When PdSi6Sr2Zn(010) surface [#8] (d_slab = 4.4 Å) is calculated with PET-OMat-S (machine-learned potential), the surface energy per unit area is 0.7 J/m².

We ran GGA-PBEsol on the (10-11) surface of TiO2 [P3121] (7.8 Å film) and found that its ionization energy is 7.9 eV. In the lab, TiO2 (anatase, I41/amd) shows an ionisation energy of 7.3 eV (valence band maximum relative to vacuum).

When γ-nickel is calculated with r²SCAN, the DOS near EF (about ±0.4 eV) is 1.162 states/eV per atom, the spin polarization near the Fermi level is -76.61 % and the maximum spin magnetic moment on a single atom is 0.818 μB. Experimentally, Ni (Fm-3m) has an ordered moment of 0.62 μB (for Ni, neutron scattering).

When CHfNZr [#123] is calculated with SevenNet-0 (machine-learned potential) (remark: without LO-TO splitting), the maximum zone-center phonon frequency (no LO-TO splitting) is 507 1/cm.